Calculated properties

* ordered Si3.5Ge0.5C3 (No. 44), uniaxial [001] strain of +1.6%, laterally clamped: DFT (LDA) computed band-gap energy 0.0 eV
* Ge3N2O3 (No. 36): HSE06@PBE computed minimum vertical band gap 2.835 eV
* CoPdNi2Si8 (No. 8), biaxial ε∥ = +1.6%, (001) plane: DFT-r2SCAN density of states within about 0.4 eV of the Fermi energy 0.191 states/eV per atom, E_strain 4.145 meV per atom, average in-plane stress (σxx + σyy)/2 (tensile > 0) 3.255 GPa
* Cs4ZnPAs (R3m): HSE06@PBE computed band-gap energy 1.4 eV
* Pd2CuIn (No. 187), P = 4 GPa: WC density of states within about 0.2 eV of the Fermi energy 0.523 states/eV per atom
* MnCoNi6 (No. 123): PET-OMat-S (machine-learned potential) formation energy from the elements -0.1 eV per atom
* CeAuSn (No. 186), +1% strain applied along the [0001] axis: DFT-PBEsol volume per atom 24 Å^3/atom; vs lab value: unstrained CeAuSn (P63mc): volume = 24.89 Å³/atom (diffraction)
* fluorite-type cobalt disilicide (No. 225), +0.5% strain applied along the [111] axis: DFT-r2SCAN volume per atom 13 Å^3/atom; vs lab value: unstrained CoSi2 (Fm-3m): volume = 12.87 Å³/atom (diffraction)
* CuSbC2O6 (R-3): SevenNet-0 (machine-learned potential) (remark: without LO-TO splitting) highest phonon wavenumber at q = 0 (without LO–TO splitting) 1330 1/cm
* Ca2ZrRuO6 (No. 123), at the lattice parameters of Sr2ZrRuO6: AM05 density of states within about 0.2 eV of the Fermi energy 0.489 states/eV per atom
* rock-salt SiC (Fm-3m): DFT-PBEsol formation energy from the elements 0.4 eV per atom; vs lab value: SiC (3C, F-43m): formation enthalpy = -62.7 kJ/mol, or -0.325 eV/atom (298 K)
* NaBaZrBiO6 (No. 216), biaxial ε∥ = +1.2%, (001) plane: DFT-PBE density ρ 6.147 g/cc, average nearest-neighbor distance 2.271 Å, minimum first-shell distance around Ba 2.976 Å, largest Ba–ligand distance in the first coordination shell 3.001 Å, strain perpendicular to the (001) plane -0.526 %
* B2 CuZr, biaxial ε∥ = -3%, (111) plane: LDA (VWN) net magnetization 0.0 μB per atom
* Rb4GaVF12 (No. 164), +1.5% strain applied along the [0001] axis: DFT-PBEsol (remark: doubtful) ε∞ (isotropic average) 2.243
* wurtzite zinc monoxide (No. 186): BLYP+D3(BJ) computed band-gap energy 1.1 eV; vs lab value: band gap = 3.37 eV (wurtzite, bulk)
* Fe5Co3 (No. 65): DFT-PBE density of states within about 0.2 eV of the Fermi energy 0.723 states/eV per atom, spin polarisation in the vicinity of the Fermi level -48.94 %, highest spin magnetic moment among all atomic sites 2.621 μ_B